Simulation summary

Li3SbNi2O6 (space group C2/m, #12) / DFT (PBEsol) / largest spin moment on one atom 1.545 μB; vs lab value: ordered moment = 1.62 μB (for Ni, at a low temperature, by neutron diffraction, on a powder)
fluorite-type PtAl2 (space group Fm-3m, #225), chromium atom occupying an aluminum lattice site (Cr_Al), substituted fraction x = 1/16 / hybrid DFT (HSE06) / substitution energy 1.49 eV
Ca2PdAl3 (space group R-3m, #166), neutral aluminum vacancy (V_Al), 24 atoms per supercell / DFT (r2SCAN) / density of states within about 0.4 eV of the Fermi level 0.448 states/eV per atom
Y6GaTe5 (space group C2/m, #12), (010) facet, 19.2 Å thick / hybrid DFT (HSE06) / work function 2.83 eV